Calculated properties

[r2SCAN+rVV10] Mn2MgSe2Te (Imm2) (remark: not the ground state): calculated bandgap energy = 1.25 eV
[LDA] InIrZrMg (F-43m), -1.5% biaxial strain in the (001) plane: calculated bandgap energy = 0.74 eV
[HSE06] CuRhIr2 (Pmm2): calculated bandgap energy = 0.00 eV
[HSE06] PbAgSc (F-43m): calculated bandgap energy = 0.00 eV
[HSE06] Tl3Ca3SeS2Cl3 (Cm), -1% uniaxial strain along [100]: calculated bandgap energy = 3.22 eV
[HSE12] vacancy-ordered double perovskite cesium platinum iodide: calculated bandgap energy = 1.78 eV; vs experimental value: band gap 1.3 eV (powder, experimental gap)
[PBEsol] ZrOSe (P4/nmm): calculated bandgap energy = 0.42 eV
[mBJ] Al3InAsP3 (Amm2): calculated bandgap energy = 1.60 eV